First-principles data

ordered Ge0.5Si0.5CrTe3 [No. 146], freestanding sheet, 1L nanosheet by PBE+D3(BJ) → maximum site-projected spin moment 2.979 μ_B
CrBr3 [No. 148], freestanding sheet, 1L nanosheet by DFT-LDA → maximum site-projected spin moment 3.170 μ_B
rhombohedral Cr2S3 [No. 148] by r2SCAN meta-GGA → maximum site-projected spin moment 2.882 μ_B [experiment: ordered moment 1.36 μB (β, for Cr, 4.2 K, Cr II site)]
(001)-oriented monoclinic WNiO4 surface, thickness t = 9.8 Å by DFT (PBEsol) → maximum site-projected spin moment 1.487 μ_B
gaspéite (NiCO3) by HSE06 hybrid DFT (remark: not the ground state) → maximum site-projected spin moment 1.736 μ_B [experiment: ordered moment 1.9 μB (for Ni, at 4.5 K, by neutron diffraction, on a powder)]
FeKCl4 [No. 14] by r2SCAN meta-GGA → maximum site-projected spin moment 3.906 μ_B
CrLi3O4 [No. 31] by AM05 → maximum site-projected spin moment 0.852 μ_B
Rh2CoNiTi2Al2 [Cmmm] by r2SCAN+rVV10 (remark: doubtful) → maximum site-projected spin moment 1.294 μ_B
(100)-oriented O'3-NiNaO2 surface, thickness t = 5.0 Å by DFT-LDA → maximum site-projected spin moment 0.607 μ_B
CrCsF4 [No. 189] by HSE03 → maximum site-projected spin moment 2.365 μ_B
hexagonal La2O3 [P-3m1], Sr substituting for La, 16.7% Sr by DFT (PBEsol) → maximum site-projected spin moment 0.150 μ_B
MnCdTe2 [No. 8] by DFT (PBEsol) → maximum site-projected spin moment 4.101 μ_B